At the LDA level, Pt3Ba2O8 (R-3m) shows a density of 8.309 g/cm³, a mean nearest-neighbour (NN) spacing of 2.093 Å, an a of 6.378 Å, a unit-cell parameter c of 16.81 Å and a mean Ba–neighbor distance (6 nearest neighbors) of 2.602 Å.

According to r²SCAN, ordered Cd0.5Mg0.25Hg0.25S0.5Te0.5 (Cm) has a density of 5.387 g/cm³, a mean nearest-neighbour (NN) spacing of 2.629 Å, an a of 7.577 Å, a b of 13.12 Å, a unit-cell parameter c of 14.30 Å and a ∠(a, c) of the conventional cell of 90.17 °.

At the GGA-PBEsol level, ordered HgSe0.25S0.75 (P-43m) shows a density of 7.716 g/cm³, a mean nearest-neighbour (NN) spacing of 2.565 Å, an a of 5.947 Å, a mean S–neighbor distance (4 nearest neighbors) of 2.555 Å and a mean Se–neighbor distance (4 nearest neighbors) of 2.639 Å.

At the GGA-PBE level, SbAs3Ta4O16 (P2) shows a density of 6.625 g/cm³, a mean nearest-neighbour (NN) spacing of 1.892 Å, an a of 5.546 Å, a b of 5.050 Å, a unit-cell parameter c of 11.87 Å and a ∠(a, c) of the conventional cell of 90.36 °.

According to GGA-PBEsol, InMgPO5 (P21/c) has a density of 4.040 g/cm³, a mean nearest-neighbour (NN) spacing of 1.705 Å, an a of 7.110 Å, a b of 10.47 Å, a unit-cell parameter c of 5.526 Å and a ∠(a, c) of the conventional cell of 92.53 °.

According to PBE+D3(BJ), NbTaS3Se (Pm) has a density of 6.369 g/cm³, a mean nearest-neighbour (NN) spacing of 2.481 Å, an a of 5.770 Å, a b of 3.328 Å, a unit-cell parameter c of 12.19 Å and a ∠(a, c) of the conventional cell of 90.45 °.

According to GGA-PBE, MgGeTi2O6 (R3) has a density of 4.254 g/cm³, a mean nearest-neighbour (NN) spacing of 1.944 Å, an a of 5.198 Å, a unit-cell parameter c of 14.44 Å, a mean Mg–neighbor distance (6 nearest neighbors) of 2.144 Å and a mean Ge–neighbor distance (6 nearest neighbors) of 2.295 Å.

According to GGA-PBEsol, Al6N3AsP2 (P31m) has a density of 3.079 g/cm³, a mean nearest-neighbour (NN) spacing of 2.037 Å, an a of 6.035 Å, a unit-cell parameter c of 5.827 Å, a mean P–neighbor distance (4 nearest neighbors) of 2.282 Å and a mean As–neighbor distance (4 nearest neighbors) of 2.356 Å.

At the GGA-PBE level, ordered BaSe0.25S0.75 (Pm-3m) shows a density of 4.405 g/cm³, a mean nearest-neighbour (NN) spacing of 3.244 Å, an a of 6.488 Å, a mean S–neighbor distance (6 nearest neighbors) of 3.244 Å and a mean Se–neighbor distance (6 nearest neighbors) of 3.244 Å.

At the GGA-PBE level, ordered AlSb0.5As0.25P0.25 (P-42m) shows a density of 3.656 g/cm³, a mean nearest-neighbour (NN) spacing of 2.509 Å, an a of 5.917 Å, a unit-cell parameter c of 5.934 Å, a mean Sb–neighbor distance (4 nearest neighbors) of 2.649 Å and a mean As–neighbor distance (4 nearest neighbors) of 2.522 Å.

At the GGA-PBEsol level, Al2InScO6 (R3) shows a density of 4.989 g/cm³, a mean nearest-neighbour (NN) spacing of 1.963 Å, an a of 5.127 Å, a unit-cell parameter c of 13.59 Å and a mean Al–neighbor distance (6 nearest neighbors) of 1.952 Å.

In the lab, NiCrO4 (Cmcm) shows a = 5.482, b = 8.237, c = 6.147 Å (powder, X-ray diffraction, on the paper's own axes). According to GGA-PBEsol, NiCrO4 (Cmcm) has a density of 4.364 g/cm³, a mean nearest-neighbour (NN) spacing of 1.703 Å, an a of 5.430 Å, a b of 8.088 Å, a unit-cell parameter c of 6.054 Å and a mean Ni–neighbor distance (6 nearest neighbors) of 1.983 Å.

According to LDA, MoTa (Pm-3m) has a density of 14.43 g/cm³, a mean nearest-neighbour (NN) spacing of 2.746 Å, a mean Mo–neighbor distance (8 nearest neighbors) of 2.746 Å and a mean Ta–neighbor distance (8 nearest neighbors) of 2.746 Å.

According to r²SCAN, Y2Pt2SnGe (P-4m2) has a density of 9.094 g/cm³, a mean nearest-neighbour (NN) spacing of 2.817 Å, a mean Sn–neighbor distance (4 nearest neighbors) of 2.845 Å and a mean Ge–neighbor distance (4 nearest neighbors) of 2.803 Å.

At the GGA-PBEsol level, luzonite-type InGa3P4 (P-43m) shows a density of 4.357 g/cm³, a mean nearest-neighbour (NN) spacing of 2.387 Å, an a of 5.547 Å, a mean In–neighbor distance (4 nearest neighbors) of 2.500 Å and a mean Ga–neighbor distance (4 nearest neighbors) of 2.371 Å.

According to GGA-PBE, Sn3AuZr5 (P63/mcm) has a density of 8.459 g/cm³, a mean nearest-neighbour (NN) spacing of 2.923 Å, an a of 8.771 Å, a unit-cell parameter c of 5.947 Å and a mean Au–neighbor distance (8 nearest neighbors) of 2.884 Å.

At the GGA-PBEsol level, NbTaYLaO8 (C2) shows a density of 6.822 g/cm³, a mean nearest-neighbour (NN) spacing of 1.967 Å, an a of 7.067 Å, a b of 11.14 Å, a unit-cell parameter c of 5.084 Å and a ∠(a, c) of the conventional cell of 130.0 °.

At the r²SCAN level, Sn3HfO8 (Immm) shows a density of 7.494 g/cm³, a mean nearest-neighbour (NN) spacing of 2.065 Å, an a of 6.419 Å, a b of 6.752 Å, a unit-cell parameter c of 6.775 Å and a mean Sn–neighbor distance (6 nearest neighbors) of 2.072 Å.

According to r²SCAN, ordered Si0.5Ge0.5 (Iba2) has a density of 4.274 g/cm³, a mean nearest-neighbour (NN) spacing of 2.368 Å, an a of 6.786 Å, a b of 6.793 Å, a unit-cell parameter c of 6.790 Å and a mean Si–neighbor distance (4 nearest neighbors) of 2.412 Å.

According to GGA-PBE, ordered Ga0.5Al0.5Sb0.5As0.5 (Cm) has a density of 4.562 g/cm³, a mean nearest-neighbour (NN) spacing of 2.543 Å, an a of 13.99 Å, a b of 4.235 Å, a unit-cell parameter c of 7.324 Å and a ∠(a, c) of the conventional cell of 100.1 °.

According to GGA-PBE, In2Al2P3As (Cm) has a density of 3.875 g/cm³, a mean nearest-neighbour (NN) spacing of 2.455 Å, an a of 13.60 Å, a b of 4.083 Å, a unit-cell parameter c of 7.072 Å and a ∠(a, c) of the conventional cell of 99.98 °.

According to GGA-PBEsol, Ge5C3 (P-43m) has a density of 5.750 g/cm³, a mean nearest-neighbour (NN) spacing of 2.085 Å, an a of 4.867 Å, a mean C–neighbor distance (4 nearest neighbors) of 2.058 Å and a mean Ge–neighbor distance (4 nearest neighbors) of 2.144 Å.

According to GGA-PBEsol, CuAlW2O8 (C2/c) has a density of 7.817 g/cm³, a mean nearest-neighbour (NN) spacing of 1.872 Å, an a of 9.071 Å, a b of 11.22 Å, a unit-cell parameter c of 4.894 Å and a ∠(a, c) of the conventional cell of 90.31 °.

According to PBE+D3(BJ), ordered Bi2SeS1.5Te0.5 (Cm) has a density of 7.318 g/cm³, a mean nearest-neighbour (NN) spacing of 2.850 Å, an a of 19.01 Å, a b of 4.118 Å, a unit-cell parameter c of 7.118 Å and a ∠(a, c) of the conventional cell of 97.30 °.

According to GGA-PBE, ordered Cd0.4Hg0.2Zn0.4Se0.2S0.8 (Cm) has a density of 5.189 g/cm³, a mean nearest-neighbour (NN) spacing of 2.458 Å, an a of 13.59 Å, a b of 4.089 Å, a unit-cell parameter c of 10.05 Å and a ∠(a, c) of the conventional cell of 118.9 °.

At the r²SCAN level, SnAlNb6 (Pm-3) shows a density of 8.111 g/cm³, a mean nearest-neighbour (NN) spacing of 2.629 Å, an a of 5.241 Å, a mean Al–neighbor distance (12 nearest neighbors) of 2.910 Å and a mean Sn–neighbor distance (12 nearest neighbors) of 2.950 Å.

At the GGA-PBEsol level, SnGe5Si10 (P1) shows a density of 3.647 g/cm³, a mean nearest-neighbour (NN) spacing of 2.380 Å, an a of 6.830 Å, a b of 7.887 Å, a unit-cell parameter c of 7.887 Å and a mean Sn–neighbor distance (4 nearest neighbors) of 2.542 Å.

At the GGA-PBEsol level, Si6Ge3CSn2 (P1) shows a density of 4.289 g/cm³, a mean nearest-neighbour (NN) spacing of 2.221 Å, an a of 6.697 Å, a b of 6.699 Å, a unit-cell parameter c of 6.721 Å and a mean Ge–neighbor distance (4 nearest neighbors) of 2.444 Å.

At the GGA-PBEsol level, ordered AuBr0.75Cl0.25 (Imm2) shows a density of 8.162 g/cm³, a mean nearest-neighbour (NN) spacing of 2.365 Å, an a of 6.955 Å, a b of 7.045 Å, a unit-cell parameter c of 8.828 Å and a mean Cl–neighbor distance (2 nearest neighbors) of 2.295 Å.

According to r²SCAN, Ga4SbAs2P (P-42m) has a density of 5.128 g/cm³, a mean nearest-neighbour (NN) spacing of 2.446 Å, an a of 5.734 Å, a unit-cell parameter c of 5.725 Å, a mean As–neighbor distance (4 nearest neighbors) of 2.472 Å and a mean Sb–neighbor distance (4 nearest neighbors) of 2.580 Å.

At the GGA-PBEsol level, CoFeTi2 (P4/mmm) shows a density of 6.989 g/cm³, a mean nearest-neighbour (NN) spacing of 2.533 Å, a mean Fe–neighbor distance (8 nearest neighbors) of 2.533 Å and a mean Co–neighbor distance (8 nearest neighbors) of 2.533 Å.

At the r²SCAN level, HfZr3C4 (Pm-3m) shows a density of 8.033 g/cm³, a mean nearest-neighbour (NN) spacing of 2.347 Å, an a of 4.694 Å, a mean Hf–neighbor distance (6 nearest neighbors) of 2.347 Å and a mean Zr–neighbor distance (6 nearest neighbors) of 2.347 Å.